First-principles data

Within HSE06@PBE, a free-standing 2D crystal of monoclinic MoSTe (Cm) (3 layers) (remark: doubtful) is found to have an electron affinity of 3.67 eV.

Within PBE0@PBE, wurtzite aluminum phosphide(10-10) (10.1 Å film) is found to have an electron affinity of 3.27 eV.

A sheet of Bi2Sb2S3Te2Se (Cm) (1 layer) was studied in PBE+D3(BJ) (remark: doubtful), where its electron affinity equals 4.27 eV.

hexagonal Sr3CrN3(0001) (P63/m) (10.5 Å film) was studied in DFT-PBE (remark: doubtful), where its electron affinity equals 2.28 eV.

A sheet of HfSSe (P3m1) (1 layer) was studied in rVV10, where its electron affinity equals 5.04 eV.

Within DFT-PBE, monoclinic In2Ga3As4Sb(010) (Cm) (8.4 Å film) is found to have an electron affinity of 3.73 eV.

Within DFT-PBEsol, stannite copper cadmium germanium selenide(100) (14.3 Å film) is found to have an electron affinity of 4.97 eV.

Experiment gives AlN (wurtzite, P63mc) an electron affinity of 1.9 eV (298 K). Within DFT-PBE, layered hexagonal aluminum nitride(11-20) (P63/mmc) (13.2 Å film) is found to have an electron affinity of 2.53 eV.

Within DFT-HSE06, monoclinic ordered Cd0.5Zn0.5Se(010) (Cm) (10.3 Å film) is found to have an electron affinity of 3.70 eV.

Within HSE06@PBE, a free-standing 2D crystal of trigonal ordered GaSe0.5S0.5 (P3m1) (2 layers) (remark: doubtful) is found to have an electron affinity of 3.94 eV.

Within PBE+D3(BJ), a sheet of Sn2ZnO3 (P21/m) (2 layers) is found to have an electron affinity of 3.29 eV.

Experiment gives WS2 (R3m) an electron affinity of 3.62 eV (film, 1 layer, inverse photoemission with UPS). Within SCAN, a free-standing 2D crystal of hexagonal WS2 (tungsten disulfide) (P63/mmc) (2 layers) is found to have an electron affinity of 4.00 eV.

A sheet of Ge4S2SeTe (Pm) (1 layer) was studied in HSE06@PBE, where its electron affinity equals 3.06 eV.

Within DFT-PBEsol, a free-standing 2D crystal of BN (boron nitride) is found to have an electron affinity of 1.26 eV.

Within DFT-PBEsol, a (0001)-oriented slab of Al2O3 (alumina) (about 13 Å thick, with Sc for the outermost Al) is found to have an electron affinity of 1.01 eV.

Within revTPSS, diamond cubic silicon(111) (12.6 Å film, hydrogen-capped) is found to have an electron affinity of 3.87 eV.